orthorhombic VNiB2 (space group Pnma); r²SCAN; volume 9 Å³ per atom
rhombohedral Mn3WO6 (space group R3); r²SCAN; volume 11 Å³ per atom [experimental value: Mn3WO6 (R-3): volume 11.96 Å³/atom (diffraction)]
triclinic Cs3Co2Fe2O8 (space group P1); r2SCAN+U; volume 19 Å³ per atom
tetragonal Li2Ca (space group I4/mmm); r²SCAN; volume 28 Å³ per atom [experimental value: Li2Ca (Fd-3m): volume 28.94 Å³/atom (diffraction)]
triclinic Ca2Fe7O11 (space group P-1); r2SCAN+U; volume 11 Å³ per atom
EuRh3C (space group Pm-3m); r²SCAN; volume 15 Å³ per atom
hexagonal Mg2Sn (space group P-62m); PBE; volume 24 Å³ per atom [experimental value: Mg2Sn (Fm-3m): volume 25.73 Å³/atom (diffraction)]
hexagonal Ir6Sn5B2 (space group P-62m); PBE; volume 17 Å³ per atom [experimental value: volume 16.18 Å³/atom (diffraction)]